Simulation summary

At the GGA-PBEsol level, TbOF (P4/nmm, No. 129) (at the lattice parameters of ErOF) shows a net magnetization of 2.00 μB per atom.

According to r2SCAN+D3(BJ), titanium(IV) telluride (P6_3mc, No. 186) ((0001)-plane biaxial strain: +4.5%) has a computed band gap Eg of 0.00 eV. In experiments on unstrained TiTe2 (P-3m1), the band gap is 0 eV (metallic, no gap).

At the SevenNet-0 (machine-learned potential) level, CaSr3O8 (P2, No. 3) shows a bulk modulus of 81 GPa.

At the GGA-PBEsol level, MgSrBaAs2 (Cmc2_1, No. 36) (at 2 GPa) (remark: doubtful) shows a mean electronic dielectric constant ε∞ of 9.463 and a direction-averaged n(0) of 3.076.

At the BEEF-vdW level, TaNO (I4_1md, No. 109) ((001)-plane biaxial strain: -0.75%) shows a total energy per atom referenced to zero strain of 1.821 meV per atom and an average in-plane stress (tensile positive) of -2.795 GPa.

At the rSCAN level, LaSr (P-6m2, No. 187) shows a computed band gap Eg of 0.00 eV.

At the TM level, PbTa2 (I4/mmm, No. 139) ((110)-plane biaxial strain: -3.6%) shows a V/N of 18.6 Å³ per atom.

According to HSE06+D3, TiZrBr8 (P2, No. 3) (remark: without LO-TO splitting) has a top zone-centre optical mode of 345 cm⁻¹.

At the r²SCAN level, AuPt7 (Fm-3m, No. 225) shows an enthalpy of formation of 0.03 eV atom⁻¹.

According to HSE, Zn2CdMg2S5 (R3m, No. 160) has a lowest optical-branch frequency at the BZ center (negative for an imaginary mode) of 35.55 cm⁻¹.

At the GGA-PBEsol level, VTaCN (P-3m1, No. 164) (remark: without LO-TO splitting) shows a top zone-centre optical mode of 679 cm⁻¹.

According to GGA-PBEsol, zirconium orthogermanate (Cmmm, No. 65) has a computed direct gap Eg,dir of 1.372 eV.